First-principles data

crystal, space group, system, theory, remark, result, experimental value
scheelite-type barium molybdate(VI), "I4_1/a, no. 88", "ε_[100] = +1.6%, uniaxial", SOGGA11, -, direction-averaged optical dielectric constant 3.280; mean long-wavelength refractive index 1.811, -
tetragonal BaPdTe, "I4_1md, no. 109", -, PBEsol, doubtful, hole effective mass (harmonic mean over directions) 0.436 m₀, -
SiO2, R32, -, r²SCAN, -, calculated Eg (direct) 6.375 eV, "SiO2 (P42/mnm): optical gap = 8.75 eV (single crystal, 290 K, optical absorption threshold)"
monoclinic Sn4AsI2Br3, "C2/m, no. 12", -, PET-OMat-S (machine-learned potential), -, cell volume per atom 36.4 A^3/atom, -
tetragonal YGaGe2, "P4/mmm, no. 123", -, LDA, -, cell volume per atom 18.5 A^3/atom, -
VWRhNi, Pmmm, -, r²SCAN, -, electronic DOS in a window of about ±0.2 eV centered on the Fermi energy 0.606 states/eV per atom; average band velocity magnitude at EF 4.675 10⁵ m/s; Hill shear modulus 121.0 GPa; VRH-averaged elastic modulus E 315.8 GPa; polycrystalline Poisson's ratio ν (Hill average) 0.305; longitudinal wave speed cL in a polycrystal 5.870 km s⁻¹, -
monoclinic zinc tungsten oxide (ZnWO4), "P2/c, no. 13", "ε_[001] = -1.2%, uniaxial", HSE06, -, calculated Eg (direct) 4.455 eV, -
rhombohedral Mg2AlGa3O8, "R-3m, no. 166", +4.5% [11-20]/[1-100] shear strain, r²SCAN, -, lowest q = 0 optical phonon frequency ν_opt (minus sign if imaginary) 136.5 cm^-1; direction-averaged optical dielectric constant 3.305; mean long-wavelength refractive index 1.818, -
tetragonal Mo2RhNi, "P4/mmm, no. 123", -, PBEsol, without LO-TO splitting, maximum zone-center phonon frequency (no LO-TO splitting) 218 cm^-1, -
tetragonal LuRuIn5, "P4/mmm, no. 123", -, r²SCAN, -, phonon-limited in-plane resistivity ρab at 300 K 20.14 μΩ-cm; 300 K lattice-scattering resistivity along c 23.32 μΩ-cm; λep 0.336; electron mean free path at 300 K 8.592 nm, -
monoclinic KRbTl2O2, "Cm, no. 8", -1.6% biaxial strain parallel to (010), HSE06, -, calculated Eg (direct) 2.579 eV, -
orthorhombic CdZn2Te3, "C222_1, no. 20", -, PBEsol+D3(BJ), doubtful: it includes the strain energy of another functional's geometry, E_form -0.28 eV atom⁻¹, -
cubic RuCu2Al, "F-43m, no. 216", -, r2SCAN+rVV10, -, electronic DOS in a window of about ±0.2 eV centered on the Fermi energy 0.358 states/eV per atom; average band velocity magnitude at EF 5.156 10⁵ m/s, -
monoclinic InGa3P2Sb2, "Pm, no. 6", "uniaxial strain ∥ [100]: -4.5%, transverse dimensions constant", PBEsol, without LO-TO splitting, maximum zone-center phonon frequency (no LO-TO splitting) 362 cm^-1, -
trigonal HfZrS3Te, "P3m1, no. 156", -, rVV10, without LO-TO splitting, maximum zone-center phonon frequency (no LO-TO splitting) 315 cm^-1, -
rhombohedral Ga3AlBP5, "R3m, no. 160", "ε_[11-20] = -0.75%, uniaxial", PBEsol, -, lowest q = 0 optical phonon frequency ν_opt (minus sign if imaginary) 59.75 cm^-1, -